CoC2N2S2 (P-1) by rVV10 → theoretical density 2.690 g/cm³, average distance from each atom to its closest neighbor 1.411 Å, length of lattice vector a 3.673 Å, cell parameter along the b axis 5.403 Å, cell length c 5.929 Å, mean distance between the cobalt site and the 2 closest atoms 1.855 Å; vs experiment: CoC2N2S2 (C2/m): density = 1.955 g/cm³
NiPdSi2 (P4/mmm) by PBEsol (remark: doubtful: it relaxed to a cell whose proportions differ from the given one's by over 8%) → Debye temperature from elastic constants 218.8 K
Mo6PtCu (Pm-3) by r2SCAN → density of states within about 0.2 eV of the Fermi energy 0.825 states/eV per atom
VCoSi (F-43m), +1.6% biaxial strain in the (001) plane by r2SCAN → theoretical density 5.764 g/cm³, average distance from each atom to its closest neighbor 2.346 Å, shortest center-to-vertex distance in the Co coordination polyhedron 2.346 Å, longest Co–neighbour distance in the first coordination sphere 2.346 Å, relative change in the (001) interplanar spacing -1.175 %
Y3Pd2Ga (P4/mmm) by PET-OMat-S (machine-learned potential) (remark: without LO-TO splitting) → highest optical phonon frequency at Γ 171 cm⁻¹
SnNb2 (Cmmm) by PBEsol → Debye temperature from elastic constants 332.6 K
ordered NaBa0.5Sr0.5Sb (P-4m2) by HSE06 (remark: without LO-TO splitting) → highest optical phonon frequency at Γ 161 cm⁻¹
PdPt8 (I4/mmm) by r2SCAN → E_f -0.01 eV/atom
Li2ZrF6 (P-31m) by GW (G₀W₀@r2SCAN) → calculated bandgap energy 11.09 eV
Rh5Ta3 (Cmmm), +0.8% biaxial strain in the (001) plane by PBEsol → density of states within about 0.2 eV of the Fermi energy 0.821 states/eV per atom, energy difference ΔE with respect to the unstrained lattice 1.722 meV per atom, mean in-plane normal stress in the tension-positive convention 2.257 GPa
LaHBr2 (R3m) by HSE06+D3 → calculated lowest direct bandgap 5.009 eV
NbBiBa2O6 (C2/m) by HSE06 → calculated lowest direct bandgap 3.144 eV; vs experiment: NbBiBa2O6 (double perovskite, R-3): smallest direct gap = 3.24 eV (film, UV-vis transmission and reflection)
BaSrGa (F-43m) by MS-B86bl → E_f -0.15 eV/atom
AlPd2Zr2Sb (I-42d) by LDA → calculated lowest direct bandgap 0.588 eV
AuAlSe2 (R-3m), on the lattice of AuAlS2 by PBEsol → total (electronic + ionic) dielectric constant 10.9
Zn3Ir6MoCr2 (Cmmm) by HSE06 → calculated bandgap energy 0.00 eV